Simulation summary

- ordered ZrIn0.5Al0.5 (#119), vanadium atom occupying a Zr lattice site (site 1 of 2), substitution level 1/18: r2SCAN meta-GGA mean density of states in a window of roughly ±0.4 eV centred on EF 0.567 states/eV per atom
- IrHf2Si2 (#12): SOGGA mean density of states in a window of roughly ±0.4 eV centred on EF 0.359 states/eV per atom
- SnAu2BaSb (#119), neutral vacancy on the Sn sublattice, 25 atoms/cell: DFT (PBEsol) mean density of states in a window of roughly ±0.4 eV centred on EF 0.397 states/eV per atom
- CdV2Cl6 (#12): r2SCAN meta-GGA (remark: not the ground state; doubtful) mh* (harmonic average over directions) 5.411 m_0
- AlIrTaLi (#216): r²SCAN+SOC (remark: doubtful: it includes the strain energy of another functional's geometry) formation energy -0.76 eV per atom
- Zn4Pd5Sc (#123): PET-OMAD-S (machine-learned potential) atomic volume 14.4 Å3/atom
- Ni3Ta (#223), Ti atom occupying a Ta lattice site, substitution level 1/8: r2SCAN meta-GGA mean density of states in a window of roughly ±0.4 eV centred on EF 0.856 states/eV per atom
- Ni3Y2 (110) (#64), 8.8 Å thin film: r²SCAN+rVV10 mean density of states in a window of roughly ±0.2 eV centred on EF 0.786 states/eV per atom
- NiCuSb2 (P-3m1), (11-20) surface, 8.1 Å film: DFT (PBEsol) surface energy 0.95 J/m2
- SnMg4Te5 (#44): vdW-DF2 (remark: doubtful: it includes the strain energy of another functional's geometry) formation energy -0.82 eV per atom
- In3Cu (#11): DFT (PBEsol) mean density of states in a window of roughly ±0.2 eV centred on EF 0.377 states/eV per atom
- BaNiO2, (100) film, about 14 Å thick, with Se for the outermost O: vdW-DF-cx total magnetic moment per atom 0.02 Bohr magnetons per atom
- WSnTe4 (P1): optB88-vdW calculated band gap Eg 0.00 eV
- CaCs2I4 (#139): M06-2X calculated band gap Eg 6.53 eV
- CdAt2 (#166), 2D form, thickness of 2 layers: HSE06+D3 calculated Eg (direct) 2.564 eV, mh* (harmonic average over directions) 0.585 m_0
- Ag2Te2Se (C2/m), (100) surface, 3.5 Å film: DFT (PBEsol) average nearest-neighbor distance 2.546 Å, film thickness measured between the outermost atomic centers 2.374 Å, minimum atomic pair distance r_min 2.500 Å
- A15 Mo3Ge (#223): optPBE-vdW mean density of states in a window of roughly ±0.4 eV centred on EF 0.532 states/eV per atom
- SnPdSe2 (11-20) (#166), 3.9 Å thin film: HSE06 hybrid DFT (remark: doubtful: it includes the strain energy of another functional's geometry) surface energy 0.19 J/m2
- CuAg3, (110) thin film, approx. thickness: 8 Å, orientation: {100} (parent cubic basis), substitution: Au for outermost Ag: DFT (PBEsol) (remark: doubtful) mean density of states in a window of roughly ±0.2 eV centred on EF 0.336 states/eV per atom
- ScHf3Al8 (Cm), Tl substituting for Al (site 2 of 4), 1 in 24: optB88-vdW (remark: doubtful: it includes the strain energy of another functional's geometry) substitutional energy 2.02 eV
- ZnHf2Si (#11): PET-MAD-S 1.6 (machine-learned potential) VRH shear modulus G 71.57 GPa, VRH-averaged elastic modulus E 180.4 GPa, ν_VRH 0.260, polycrystalline longitudinal sound velocity 4.560 km s⁻¹, vt (polycrystal) 2.595 km s⁻¹, ΘD (elastic) 330.2 K
- AlGaPAs (11-20) (#156), 5.9 Å thin film: MS2 (remark: doubtful: it includes the strain energy of another functional's geometry) surface energy 0.84 J/m2
- SnIrMnTi (110) (#216), 8.7 Å thin film: MGGAC (remark: doubtful) total magnetic moment per atom 1.00 Bohr magnetons per atom
- Ni3Rh (111) (#221), 8.2 Å thin film: r2SCAN meta-GGA (remark: doubtful) mean density of states in a window of roughly ±0.2 eV centred on EF 1.162 states/eV per atom
- La4PoTe3 (#221), neutral vacancy on the La sublattice (next to 2 Po and 4 Te), 32 atoms/cell: v2-sregTM mean density of states in a window of roughly ±0.4 eV centred on EF 0.652 states/eV per atom
- V5KS8 (#12): PBEsol+DMFT largest long-lived d-shell local moment in the paramagnetic state 0.622 μ_B, largest instantaneous d-shell moment m_inst 1.912 μ_B
- AuRhMg2 (110) (#123), 11.4 Å thin film: HISS+SOC calculated band gap Eg 0.00 eV
- Al3V12Ge (#47): optB88-vdW mean density of states in a window of roughly ±0.4 eV centred on EF 1.378 states/eV per atom
- FeSr3N3 (#176), Y atom occupying a Sr lattice site, substitution level 1/12: MACE-MPA-0 (machine-learned potential) substitutional energy -0.75 eV
- MgK2C2O6 (#166), Ag atom occupying a Mg lattice site, substitution level 1/4: optB86b-vdW (remark: doubtful: the moment doesn't fit the electron count, so bands are partly filled on this k-mesh) total spin moment ms of the cell 0.777 μ_B, highest spin magnetic moment among all atomic sites 0.290 μ_B
- UAsS (#129): TM total magnetic moment per atom 0.78 Bohr magnetons per atom; vs experimental value: saturation moment per atom = 0.39 μB (4.2 K, spontaneous moment from easy-axis magnetisation)
- NpNi2Ge2 (I4/mmm): SOGGA (remark: not the ground state) total magnetic moment per atom 0.73 Bohr magnetons per atom